Computed values

Task: estimate the r²SCAN result for InAlAsSb (P3m1).
Answer: volume 28.9 Å³/atom

Task: estimate the r²SCAN result for Cd4SSe3 (P-4m2).
Answer: volume 27.9 Å³/atom

Q: What does r²SCAN give for Tl5Cl2Br3 (C2/m, #12)?
A: The volume is 35.6 Å³/atom.

Q: What does rVV10 give for Zr3Se2Te4 (P-3m1, #164)?
A: The volume is 29.5 Å³/atom.

Q: What does HSE give for BaZrRhAl (F-43m)?
A: The volume is 20.7 Å³/atom.

Q: What does GGA-PBEsol give for TiNiIrAl (F-43m) (at 8 GPa)?
A: The volume is 12.9 Å³/atom.

Task: estimate the r²SCAN+D3(BJ) result for KTlTe2 (I4/mcm).
Answer: volume 34.4 Å³/atom

Q: What does TPSS give for NbPd5Zn (P4/mmm)?
A: The volume is 15.7 Å³/atom.

Experiment gives CdS (F-43m) a volume of 24.81 Å³/atom (diffraction).
Q: What does SevenNet-l3i5+D3(BJ) (machine-learned potential) give for CdS (R3m, #160)?
A: The volume is 25.3 Å³/atom.

Q: What does r²SCAN+SOC give for Zn3CdGa2P2N8 (P1)?
A: The volume is 11.0 Å³/atom.

Task: estimate the PET-OMat-S (machine-learned potential) result for CoMoCu (P4/nmm, #129).
Answer: volume 12.9 Å³/atom

Q: What does HSE give for SrMgAg2Zn2 (P-3m1, #164)?
A: The volume is 22.5 Å³/atom.

Task: estimate the PET-MAD-S 1.6 (machine-learned potential) result for HfRuTi2N2 (Pm, #6).
Answer: volume 12.5 Å³/atom

Task: estimate the r²SCAN result for TiAg3 (P63/mmc) (remark: doubtful).
Answer: volume 17.3 Å³/atom

Task: estimate the r²SCAN result for Ta2TiMoSi4 (Pmm2).
Answer: volume 15.3 Å³/atom

In the lab, unstrained NiSn (P63/mmc) shows a volume of 18.18 Å³/atom (diffraction).
Task: estimate the GGA-PBEsol result for NiSn (P6_3/mmc, #194) (uniaxial [0001] strain of +0.75%).
Answer: volume 16.8 Å³/atom